zinc-blende CdTe
functional: DFT-LDA
volume per atom: 33.1 Å3/atom
expt.: volume = 34.01 Å³/atom (diffraction)

Ru2RhPt (I4/mmm, #139)
functional: SevenNet-l3i5 (machine-learned potential)
volume per atom: 14.5 Å3/atom

TiCu2Ga (Fm-3m)
functional: DFT (PBEsol)
volume per atom: 13.1 Å3/atom

Zr2Ir (I4/mcm)
functional: DFT-LDA
volume per atom: 19.3 Å3/atom

AuIn2 (Fm-3m, #225)
functional: DFT (PBE)
volume per atom: 24.9 Å3/atom
expt.: volume = 22.91 Å³/atom (diffraction)

antifluorite Li2Se (Fm-3m, #225)
functional: DFT (PBE)
volume per atom: 18.1 Å3/atom
expt.: volume = 18.05 Å³/atom (diffraction)

GaBP2 (P-4m2, #115)
functional: PET-OMAD-S (machine-learned potential)
volume per atom: 15.4 Å3/atom

AlB2-type YB2
functional: DFT (PBEsol)
volume per atom: 11.8 Å3/atom
expt.: volume = 12.12 Å³/atom (diffraction)

AuCu3-type YIn3 (Pm-3m, #221), P = 8 GPa
functional: DFT (PBE)
volume per atom: 22.5 Å3/atom
expt.: YIn3 (Pm-3m) at ambient pressure: volume = 24.33 Å³/atom (diffraction)

sphalerite-type CdSe, (001) in-plane biaxial strain of -1%
functional: DFT (PBEsol)
volume per atom: 28.0 Å3/atom
expt.: unstrained CdSe (P63mc): volume = 28.05 Å³/atom (diffraction)

half-Heusler HfPtGe
functional: DFT-LDA
volume per atom: 18.6 Å3/atom

α-GeTe (R3m, #160), (0001) in-plane biaxial strain of +1%
functional: DFT (PBE)
volume per atom: 28.7 Å3/atom
expt.: unstrained GeTe (Fm-3m): volume = 27.27 Å³/atom (diffraction)